{"formula": "Cs2CoS2F", "sg": "P-3m1", "case": "+1.5% uniaxial strain along [0001]", "xc": "DFT (r2SCAN)", "static dielectric constant": 11.0}
{"formula": "Sc2TiRu3Si3", "sg": "Amm2, #38", "xc": "DFT (r2SCAN)", "mean atomic volume [Å³/atom]": 14.9}
{"formula": "CaIr2SiPb", "sg": "I4mm, #107", "xc": "DFT (PBEsol)", "C33 [GPa]": 128.5, "C44 [GPa]": 48.86, "Poisson's ratio (Voigt–Reuss–Hill average)": 0.275, "polycrystalline longitudinal elastic wave velocity vl [km/s]": 3.963, "transverse sound velocity vt of the polycrystalline aggregate [km/s]": 2.209, "Debye temperature from elastic constants [K]": 272.1}
{"formula": "RbGaC2O6", "sg": "R-3", "xc": "hybrid DFT (HSE06)", "computed band-gap energy [eV]": 5.84}
{"formula": "pyrite-type lead dioxide", "case": "shear strain of +3% between the [110] and [001] directions", "xc": "PET-MAD-S 1.6+D3(BJ) (machine-learned potential)", "strain energy per atom [meV/atom]": 2.682, "shear stress component [GPa]": 2.273}
{"formula": "V3Si (trivanadium silicide)", "sg": "Pm-3m, #221", "xc": "AM05", "mean atomic volume [Å³/atom]": 12.7, "lab value": "V3Si (Pm-3n): volume 13.30 Å³/atom (diffraction)"}
{"formula": "WGeSi", "sg": "P-62m", "xc": "DFT (PBEsol)", "remark": "doubtful: the cell is unstable against strain in DFT", "C11 [GPa]": 196.4, "C12 [GPa]": 227.1, "C13 [GPa]": 113.2, "C33 [GPa]": 245.4, "C44 [GPa]": -177.6}
{"formula": "Gd2Ir3Ga", "sg": "R-3m, #166", "xc": "DFT (PBEsol)", "net magnetic moment μ [Bohr magnetons per atom]": 2.34}
{"formula": "Mg4Mn4Si3Ge", "sg": "I4mm, #107", "xc": "PBEsol+DMFT", "remark": "not the ground state", "largest screened d-shell local moment in the paramagnetic phase [μ_B]": 2.204, "max. d-shell μ_inst [μ_B]": 2.762}
{"formula": "Sc4GaN5", "sg": "Immm", "xc": "DFT (PBEsol)", "hole effective mass (harmonic mean over directions) [m_0]": 0.406, "G_VRH [GPa]": 143.7, "Hill-averaged Young's modulus [GPa]": 352.0, "Poisson's ratio (Voigt–Reuss–Hill average)": 0.224, "polycrystalline longitudinal elastic wave velocity vl [km/s]": 9.089}
{"formula": "Hf3Ru", "sg": "Immm, #71", "xc": "optPBE-vdW", "D(E) averaged from about 0.2 eV below to about 0.2 eV above EF [states/eV per atom]": 0.886, "mean Fermi speed [10⁵ m/s]": 3.315}
{"formula": "HP3-silicon disulfide", "case": "-0.8% (001) biaxial strain", "xc": "G0W0+BSE", "RI at 589 nm (incl. excitons)": 2.405}
{"formula": "InGeI2Br", "sg": "Cm, #8", "xc": "r2SCAN+rVV10+SOC", "enthalpy of formation [eV/atom]": -0.66}
{"formula": "HP-clinoenstatite magnesium metasilicate", "xc": "DD-PBE0", "computed band-gap energy [eV]": 8.56, "lab value": "MgSiO3 (enstatite, Pbca): band gap 8.8 eV (300 K, normal-incidence specular reflectance)"}
{"formula": "RbTaF3", "sg": "Pm-3m, #221", "case": "-1.5% (001) biaxial strain", "xc": "rMGGAC", "D(E) averaged from about 0.2 eV below to about 0.2 eV above EF [states/eV per atom]": 1.056}
{"formula": "Ti3W2Al", "sg": "P4/mmm, #123", "xc": "r2SCAN+SOC", "mean atomic volume [Å³/atom]": 16.1}
{"formula": "La2Ru2Zn", "sg": "Immm, #71", "xc": "DFT (r2SCAN)", "mean atomic volume [Å³/atom]": 21.4}
{"formula": "YBi3O4Se2", "sg": "Amm2", "case": "+0.5% biaxial strain in the (001) plane", "xc": "DFT (PBEsol)", "lowest zone-center optical phonon frequency (negative if imaginary) [cm⁻¹]": 58.97, "one-third of the trace of the high-frequency dielectric tensor": 10.62, "polarization-averaged long-wavelength refractive index": 3.258}
{"formula": "Sc3SiTeSe", "sg": "Imm2", "xc": "hybrid DFT (HSE06)", "mean atomic volume [Å³/atom]": 22.0}
{"formula": "MgZr2Cu", "sg": "P4mm, #99", "xc": "PET-MAD-S 1.6 (machine-learned potential)", "lowest zone-center optical phonon frequency (negative if imaginary) [cm⁻¹]": 115.9}
{"formula": "Ti2Ta2C3", "sg": "C2/m, #12", "case": "fixed Cr2Ta2C3 cell", "xc": "PET-OMat-S (machine-learned potential)", "remark": "without LO-TO splitting", "ω_max(Γ) [cm⁻¹]": 872}
{"formula": "PdAl4Si", "sg": "R-3m, #166", "xc": "hybrid DFT (HSE06)", "remark": "doubtful: the k-mesh, or the interpolation on it, may be too coarse", "D(E) averaged from about 0.2 eV below to about 0.2 eV above EF [states/eV per atom]": 0.249}
{"formula": "AuAlTe2", "sg": "I-42d, #122", "xc": "hybrid DFT (HSE06)", "computed minimum vertical band gap [eV]": 1.144}
{"formula": "Sc2YAl2N5", "sg": "R3m", "xc": "hybrid DFT (HSE06)", "B0 [GPa]": 220}
{"formula": "Pd2Si3", "sg": "P6_3/mmc, #194", "xc": "hybrid DFT (HSE06)", "D(E) averaged from about 0.2 eV below to about 0.2 eV above EF [states/eV per atom]": 0.223}
{"formula": "Ca2Co4B4ON", "sg": "Cmmm, #65", "xc": "DFT (r2SCAN)", "D(E) averaged from about 0.4 eV below to about 0.4 eV above EF [states/eV per atom]": 0.507}
{"formula": "Sr2Cu2MgO2Se2", "sg": "I4/mmm, #139", "xc": "hybrid DFT (HSE06)", "computed band-gap energy [eV]": 2.44}
{"formula": "SrCaMg4Si2Sn2", "sg": "Amm2, #38", "xc": "hybrid DFT (HSE06)", "enthalpy of formation [eV/atom]": -0.36}
{"formula": "BaSb", "sg": "P-62m, #189", "xc": "hybrid DFT (HSE06)", "computed band-gap energy [eV]": 0.73}
{"formula": "Rb4K2Au4BrCl", "sg": "Imm2", "xc": "PBEsol+D3", "remark": "doubtful: the gap is so narrow that the bands may be inverted", "hole effective mass (harmonic mean over directions) [m_0]": 0.195}
{"formula": "Bi2O2Se (bismuth oxyselenide)", "sg": "I4/mmm, #139", "xc": "SevenNet-0 (machine-learned potential)", "mean atomic volume [Å³/atom]": 19.1, "lab value": "volume 18.49 Å³/atom (diffraction)"}
{"formula": "YZr4O9", "sg": "P1, #1", "case": "under 7.5 GPa", "xc": "DFT (r2SCAN)", "D(E) averaged from about 0.4 eV below to about 0.4 eV above EF [states/eV per atom]": 0.278}